DFT results

[HSEsol] ScPb2BiO6 (Fm-3m): calculated VBM–CBM gap = 3.50 eV
[DFT-LDA] monoclinic aluminum niobate, cell parameters taken from GaNbO4: calculated VBM–CBM gap = 3.43 eV
[PBE+D3(BJ)] W2Mo2Se7Te (P3m1): calculated VBM–CBM gap = 0.62 eV
[GGA-PBE] nickel tantalate (P-1): calculated VBM–CBM gap = 1.28 eV
[GLLB-SC] SnHfO2S (P4/mmm), pressurized to 6 GPa: calculated VBM–CBM gap = 1.25 eV
[HSE] ordered RuGe0.25Si0.75 (R3), under biaxial strain of +3% in the (0001) plane, other dimensions fixed (remark: doubtful): calculated VBM–CBM gap = 0.60 eV
[PBEsol0] ordered PbSe0.5Te0.5 (R-3m): calculated VBM–CBM gap = 1.19 eV; vs experimental value: PbSe0.5Te0.5 (alloy, Fm-3m): band gap = 0.3 eV (300 K, optical gap)
[WC] BeHfSi (P63/mmc): calculated VBM–CBM gap = 0.00 eV